formula	space group	system	experiment	method	remark	result
WSTe	R3m	sheet, 1 layer	-	PBE+D3(BJ)	-	cleavage energy 0.67 J/m²
CoFe₇	Im3̄m, No. 229	-	-	PBEsol	doubtful	density of states within about 0.4 eV of the Fermi level 0.768 states/eV per atom
ordered Sc₀.₅Al₀.₅N(101̄0) surface	R3̄m, No. 166	4.4 Å thick film	-	PBEsol	-	ionization energy 3.35 eV
InGaAl10As12	Amm2	-	-	HSE06+D3(BJ)-ATM	doubtful: it includes the strain energy of another functional's geometry	energy of mixing from GaAl5As6 and InAl5As6 in the Pmm2 structure 0.584 meV/atom
Se2S	C2	-	-	PBE+D3(BJ)	-	volume 23.9 Å³ per atom
Sb2BiBrI2	P21	(100) surface, 8.7 Å film	-	r2SCAN	-	surface energy 0.02 J/m²
NbSnS2	P63/mmc	-	-	PBEsol	doubtful	density of states within about 0.4 eV of the Fermi level 0.321 states/eV per atom
I₃P₃Sb₄	-	sheet	-	HSE06@PBE	doubtful	ionization energy 5.47 eV
ordered Ge₀.₂₅Si₀.₇₅(0 0 1) surface	P2/m, No. 10	d_slab = 20.3 Å, hydrogen termination	-	PBEsol	-	electron affinity 3.84 eV
MgZnSSe	P3m1	Te substituting for Se, 1 in 9	-	PBE+D3	doubtful: it includes the strain energy of another functional's geometry	substitution energy 0.76 eV
B1 yttrium mononitride(0 0 1) surface	-	7.4 Å thick film	bulk YN (Fm-3m): band gap = 1.5 eV	WC	-	calculated band gap 0.25 eV
CdHg₅S₆	Pm, No. 6	-	-	SevenNet-0+D3(BJ) (machine-learned potential)	-	formation energy -0.28 eV per atom
CaF₂ (calcium difluoride)	Fm3̄m, No. 225	substitutional Ag on the Ca site, on 1 of 8 sublattice sites	-	PBE	-	net spin moment of the cell 1 μB; largest spin moment on one atom 0.570 μB
Ge (germanium)	-	-	volume = 22.63 Å³/atom (298 K, diffraction)	SevenNet-l3i5 (machine-learned potential)	-	volume 23.8 Å³ per atom
C₃Ge₂Si₃Sn₂	P3m1, No. 156	substitutional N on the C site (site 1 of 3), on 1 of 9 sublattice sites	-	PBEsol	-	substitution energy -0.67 eV
Zr₃N₄ (trizirconium tetranitride)	I4̄3d, No. 220	neutral N vacancy, supercell of 28 atoms	undoped Zr3N4 (cubic Th3P4 type, I-43d): band gap = 1.6 eV (direct; spectroscopy combined with theory, soft X-ray spectroscopy)	PBEsol	-	calculated widest gap near the Fermi level 0.875 eV; calculated gap between filled and empty levels 0.000 eV